Ag3AuSe2 (I4132): theory against experiment

Volume. Measurements give 20.62 Å³/atom (diffraction) and 20.52 Å³/atom (diffraction). Calculations give 21.06 Å³/atom with DFT (r2SCAN), 21.44 Å³/atom with hybrid DFT (HSE06) and 20.49 Å³/atom with r2SCAN+rVV10.

Band gap. Experiment gives 0.9 eV (powder, diffuse reflectance). Calculations give 0.89 eV with hybrid DFT (HSE06), 0.43 eV with DFT (r2SCAN) and 0.45 eV with r2SCAN+rVV10.